Rb2SiS3 (C2/m): calculated and measured properties

Volume
- calculated, the RPA on the volume (on PBEsol's orbitals): 29.17 Å³/atom
- calculated, HSE06: 30.76 Å³/atom
- calculated, r²SCAN: 30.03 Å³/atom
- calculated, r2SCAN+rVV10: 29.02 Å³/atom
- calculated, GGA-PBE: 31.32 Å³/atom
- experiment: 29.48 Å³/atom (296 K, diffraction)